Calculated properties

GGA-PBEsol gives orthorhombic CsCdF2I in #47 (+0.5% (001) biaxial strain) a m_e* of 0.35 m_e.

PBEsol+D3 predicts that cubic perovskite AlBiO3 in #221 (under 5 GPa) has a m_e* of 0.18 m_e.

r²SCAN gives rock-salt SrSe in #225 a m_e* of 0.40 m_e.

r²SCAN predicts that triclinic InAl2GaP3Sb in #1 (at the lattice parameters of InAl2GaAs3Sb) has a m_e* of 0.11 m_e.

r²SCAN predicts that Cs2MoNaF6 in Fm-3m (remark: doubtful) has a m_e* of 6.40 m_e.

GGA-PBE gives Pb2ZnSSe2 in Cm a m_e* of 0.32 m_e.

GGA-PBE predicts that orthorhombic LiC in #71 (+1% (001) biaxial strain) has a m_e* of 0.61 m_e.

Experiment gives SrTiO3 (Pm-3m) an electron mass of 1.5 mₑ (a cyclotron mass, at a low temperature, by quantum oscillations, on electron-doped single crystals). LDA predicts that cubic SrTiO3 in Pm-3m (+1% uniaxial strain along [001]) has a m_e* of 0.55 m_e.

PBE+D3(BJ) predicts that monoclinic Mo4Se7Te in #6 (+4.5% (001) biaxial strain) (remark: doubtful: the gap is so narrow that the bands may be inverted) has a m_e* of 0.67 m_e.

GGA-PBE gives rhombohedral SnGeSi4N8 in #160 a m_e* of 0.30 m_e.

Measurements on SiC (α, wurtzite, P63mc) find an electron mass of 0.6 m_e. GFN1-xTB (tight binding) predicts that 19H-SiC has a m_e* of 0.62 m_e.

LDA predicts that triclinic Sn3SeO6 in #2 (+1.6% (001) biaxial strain) has a m_e* of 0.61 m_e.

PBE+D3(BJ) gives trigonal ZnAl2SiO6 in #164 (under 3 GPa) a m_e* of 0.43 m_e.

AM05 gives orthorhombic SrHfO3 in #74 a m_e* of 0.56 m_e.

rVV10 gives triclinic LiH4CoO4 in #2 (remark: doubtful) a m_e* of 1.08 m_e.

LDA predicts that rhombohedral PbBi2TiO6 in #155 (under 6 GPa) has a m_e* of 3.01 m_e.

SCAN gives rhombohedral Sc3In2N5 in #166 a m_e* of 0.64 m_e.

r²SCAN gives monoclinic Ga3AlP4 in #8 (remark: doubtful) a m_e* of 0.33 m_e.

r²SCAN gives monoclinic LuInTa2O8 in #3 (+3% (001) biaxial strain) a m_e* of 2.02 m_e.

PBEsol+D3(BJ) gives trigonal In3GaSe2S2 in #156 (-2% (0001) biaxial strain) a m_e* of 0.12 m_e.

GGA-PBEsol predicts that monoclinic SrLa2SnO6 in #14 has a m_e* of 0.51 m_e.

GGA-PBE gives trigonal GaAlBAs3 in #156 (-0.8% (0001) biaxial strain) (remark: doubtful: the gap is so narrow that the bands may be inverted) a m_e* of 0.08 m_e.

GGA-PBE predicts that orthorhombic BaSrTiPbO6 in #25 (+1.6% (001) biaxial strain) has a m_e* of 0.60 m_e.

GFN1-xTB (tight binding) gives monoclinic GeSi2N4 in #11 a m_e* of 0.98 m_e.

GLLB-SC gives GeSiO4 in Cmmm (+3% uniaxial strain along [100]) a m_e* of 0.39 m_e.

GGA-PBE gives orthorhombic Mg4Zn3O7 in #44 (+1% (010) biaxial strain) a m_e* of 0.27 m_e.

LDA gives orthorhombic Na6Cl5I in #65 a m_e* of 0.36 m_e.

GGA-PBE predicts that trigonal YLuO3 in #156 (-3% (0001) biaxial strain) has a m_e* of 0.52 m_e.

GGA-PBEsol gives orthorhombic Ba3Ti2SnO9 in #25 (under uniaxial strain of +4.5% in the [010] direction) a m_e* of 0.58 m_e.

When unstrained WO3 (P21/c) is measured, the electron mass is 0.9 m_e (298 K, approximate value). r²SCAN predicts that tetragonal WO3 in #129 (-0.5% (100) biaxial strain) (remark: doubtful) has a m_e* of 0.27 m_e.

LDA gives vacancy-ordered double perovskite Cs2PtCl6 in #225 (under uniaxial strain of +0.5% in the [111] direction) a m_e* of 0.79 m_e.

GGA-PBE predicts that hexagonal Li6PAs in #187 (+4.5% (10-10) biaxial strain, out-of-plane dimension fixed) has a m_e* of 0.31 m_e.